We ran r2SCAN+rVV10 on chromium diphosphide in Pnnm (spin-paired calculation) and found that its E$_{f}$ is -0.15 eV atom⁻¹. When AlMg$_{2}$SbSe$_{5}$ in P3m1 is calculated with DD-RSH-CAM with spin-orbit coupling, the calculated energy gap is 1.52 eV. We ran r²SCAN on AgP$_{2}$O$_{6}$ in P2$_{1}$/c and found that its E$_{f}$ is -1.81 eV atom⁻¹. We ran r²SCAN on KGdSc4S6 in P-3m1 and found that its crystallographic density D$_{x}$ is 3.92 g/cm^3, its cohesive energy is 5.33 eV atom⁻¹ and its D(E$_{F}$) is 0.43 per eV per atom. We ran GGA-PBE on OsWB in Pnma and found that its net magnetization is 0.00 μB per atom. We ran r²SCAN on Rh$_{4}$EuBH$_{2}$ in Cmmm and found that its K$_{0}$ is 151 GPa. We ran r²SCAN on Re4Os2BeB2 in Pbcn and found that its K$_{0}$ is 373 GPa. We ran rev-vdW-DF2 on sodium antimony disulfide in Cc and found that its E$_{f}$ is -0.72 eV atom⁻¹. When WEu$_{2}$CaO$_{6}$ in R-3 is calculated with r2SCAN+rVV10, the E$_{f}$ is -3.09 eV atom⁻¹. We ran r2SCAN+rVV10 on AuCs$_{4}$SbCl$_{10}$ in P4/mmm and found that its E$_{f}$ is -1.64 eV atom⁻¹. We ran r2SCAN+U on Co$_{5}$Li$_{3}$O$_{10}$ in C2/c and found that its net magnetization is 0.00 μB per atom. When PdBaCl$_{4}$ in P4$_{2}$/mmc is calculated with r2SCAN+rVV10, the E$_{f}$ is -1.81 eV atom⁻¹. When AlLiSi$_{2}$O$_{6}$ in I-4 is calculated with r2SCAN+D4, harmonic, the lowest Γ-point optical phonon frequency (r2SCAN, negative if imaginary) is 89 1/cm, the r2SCAN maximum zone-center phonon frequency without the nonanalytic correction is 1130 1/cm, the lowest r2SCAN phonon frequency at zone-boundary points q = G/2 (negative if imaginary) is 53 1/cm, the r²SCAN minimum phonon frequency (negative if imaginary, otherwise set to 0) is 0 1/cm, the r²SCAN maximum phonon frequency ω$_{max}$ is 1172 1/cm and the r²SCAN mean phonon frequency is 524 1/cm. When MgGe2Se3 in P-3m1 is calculated with DD-RSH-CAM with spin-orbit coupling, the calculated bandgap difference (lowest direct − fundamental, DD-RSH-CAM) is 0.00 eV. We ran r2SCAN+rVV10 on Cs3PS4 in I-43m and found that its E$_{f}$ is -1.15 eV atom⁻¹. When Rb2CoPdF6 in Fm-3m is calculated with r2SCAN+U, the maximum local magnetic moment is 2.58 μ_B, the net magnetization is 0.08 T and the energy by which FM order is favored over the best competing order is -143 meV per magnetic atom. When Zn$_{2}$CuBS$_{4}$ in I-42m is calculated with r²SCAN, the volume is 16.7 A^3/atom. We ran r2SCAN+rVV10 on MnNa$_{2}$Ge$_{2}$Se$_{6}$ in I4/mcm and found that its crystallographic density D$_{x}$ is 4.20 g/cm^3, its ΔE vs. competing phases is 6 meV atom⁻¹ and its cohesive energy is 3.47 eV atom⁻¹. Experiment gives MnNa2Ge2Se6 (tetragonal) a density of 4.15 g/cm³ (153 K, X-ray density, X-ray diffraction). We ran r2SCAN+rVV10 on HgB$_{2}$S$_{4}$ in P2$_{1}$/c and found that its crystallographic density D$_{x}$ is 4.04 g/cm^3, its ΔE vs. competing phases is 14 meV atom⁻¹ and its cohesive energy is 4.06 eV atom⁻¹. We ran r2SCAN+U on AuV2F3 in I4/mmm and found that its degree of spin polarisation of a current flowing in the best direction is 0.0 %, its max. AM spin splitting is 0.00 eV, its avg. altermagnetic splitting ΔE$_{avg}$ is 0.000 eV and its energy gain of the most stable altermagnetic configuration over the lowest non-altermagnetic one is -1.4 meV per magnetic atom. We ran GGA-PBE on B2 table salt and found that its calculated direct band gap is 4.46 eV. In the lab, NaCl (Fm-3m) shows an optical gap of 7.9 eV (lowest absorption peak). We ran r²SCAN on Sr$_{3}$BaSiI$_{4}$ in C2/m and found that its net magnetization is 0.00 μB per atom. When SnPtSc in Pnma is calculated with r²SCAN, the crystallographic density D$_{x}$ is 9.99 g/cm^3, the ΔE vs. competing phases is 82 meV atom⁻¹, the cohesive energy is 5.35 eV atom⁻¹ and the D(E$_{F}$) is 0.45 per eV per atom. We ran HSE06+D3 on BiTeI in P63mc and found that its net magnetization is 0.00 μB per atom.